When a nanosheet of ZrGeSeTe3 (Cmc2_1) (2 layers) is calculated with HISS+SOC, the calculated Eg^dir is 1.476 eV. When the (010) surface of Ga2AlP3 (Cc) (17.3 Å film) is calculated with HSEsol, the calculated Eg^dir is 2.365 eV. When CuIrS2 (R-3m) is calculated with optB86b-vdW, the calculated Eg^dir is 1.130 eV. As measured, bulk AgCl (Fm-3m) has a smallest direct gap of 5.1 eV (roughly, at an unstated temperature, from the absorption edge). We ran DFT-HSE06 on the (11-20) surface of AgCl (R3m) (10.4 Å film) and found that its calculated Eg^dir is 2.910 eV. We ran DFT-HSE06 on the (001) surface of Sn2GeSi (P21/m) (14.0 Å film, hydrogen-capped) and found that its calculated Eg^dir is 1.008 eV. When the (11-20) surface of K2CuCoH6 (P-3m1) (11.1 Å film) is calculated with DFT-r2SCAN, the calculated Eg^dir is 1.171 eV. We ran N12-SX on the (010) surface of Al2Si2O7 (P21/c) (14.0 Å film) and found that its calculated Eg^dir is 6.462 eV. When ordered Hf0.5Ti0.5S2 (P2_1) is calculated with GW (G₀W₀@r2SCAN), the calculated Eg^dir is 1.554 eV.